Calculated properties

## Y2CoNi5 (R3m)
DFT-r2SCAN results
formation energy per atom: -0.28 eV atom⁻¹

## lead gallium titanium oxide (Pb7GaTi8O24) (No. 99)
DFT-r2SCAN results
average volume per atom: 13.3 Å3/atom

## Ca2GaSbO6 (10-14) surface (No. 148)
DFT-r2SCAN results
E_surf: 1.44 J/m2

## Zr3Al intermetallic (No. 221), (111) surface
DFT-r2SCAN results
electron work function: 4.11 eV

## ordered MgTe0.75S0.25 (No. 25)
a fit to the RPA's screening (on r2SCAN's bands) results
inverse range of the dielectric screening: 1.11 Å⁻¹

## CsCl-type RhIn (Pm-3m), (210) surface
DFT-r2SCAN results
remark: on (210), nearest to In and Rh
dissociative chemisorption energy of H2O with fragments on neighbouring sites at the r²SCAN level: -0.59 eV

## α-BaCu2Se2
DFT-r2SCAN results
calculated density: 6.47 g/cc
ΔE vs. competing phases: 1 meV atom⁻¹
cohesive energy (E_coh): 4.03 eV atom⁻¹

## magnesium beryllium tin phosphide (MgBeSn2P4) (No. 82), (102) surface
DFT-r2SCAN results
E_surf: 0.89 J/m2

## barium neodymium nickel oxide (BaNd2NiO5) (No. 71)
r2SCAN+U results
calculated density: 7.00 g/cc
ΔE vs. competing phases: -9 meV atom⁻¹

## strontium iron tantalum oxide (Sr2FeTaO6) (No. 14)
DFT-r2SCAN results
average volume per atom: 12.5 Å3/atom
expt.: volume = 12.57 Å³/atom (diffraction)

## KLaSiS4 (P21)
DFT-r2SCAN results
average volume per atom: 26.3 Å3/atom

## NaNb2TeSe3 (No. 156)
r2SCAN+rVV10 results
calculated density: 5.88 g/cc
ΔE vs. competing phases: 57 meV atom⁻¹
cohesive energy (E_coh): 4.60 eV atom⁻¹
density of states at the Fermi energy: 0.48 per eV per atom

## low-temperature tetragonal La2NiO4 (001) surface, slab: large
DFT-r2SCAN results
energy of adsorption of NH3 (r²SCAN meta-GGA): -0.67 eV

## Ta4BS5 (No. 12)
r2SCAN+rVV10, harmonic results
r2SCAN wavenumber of the lowest Γ-point optical phonon (negative when imaginary): 82 cm^-1
r2SCAN maximum zone-center phonon frequency without the nonanalytic correction: 802 cm^-1
minimum r2SCAN phonon frequency at cell-doubling zone-boundary points (negative if imaginary): 40 cm^-1
phonon ω_min (r2SCAN, negative if imaginary, else 0): 0 cm^-1
highest r2SCAN phonon frequency: 803 cm^-1
average phonon frequency (r2SCAN): 267 cm^-1

## Cd4Te2SeS (I-42m)
the study of doping limits (r2SCAN+rVV10, against HSE06's band edges) results
n-type dopability limit below the conduction-band minimum (CBM): -0.67 eV
p-type pinning energy relative to the VBM: -0.19 eV

## silver palladium oxide (AgPd3O4) (No. 223)
DFT-r2SCAN results
net magnetization: 0.06 μB/atom